formula; space group; observed; theory; result
beta-MnO2; P42/mnm; volume 9.21 Å³/atom (diffraction); r²SCAN+U, at 300 K with vibrations; mean atomic volume at room temperature including lattice vibrations from r2SCAN with a Hubbard U correction 9.33 Å³ per atom
LiScVO₄; Imma; -; r2SCAN meta-GGA; "density 3.61 g/cm3; formation energy with respect to competing phases 78 meV atom⁻¹; cohesive energy per atom 6.06 eV atom⁻¹"
Ag3Al5; Cm; -; phonons alone in r²SCAN, at 300 K; r2SCAN electron mean free path at room temperature 21.1 nm
CrHf4N5; R-3m; -; r²SCAN, from the optical spectrum; free-carrier plasma frequency ωp 6.77 eV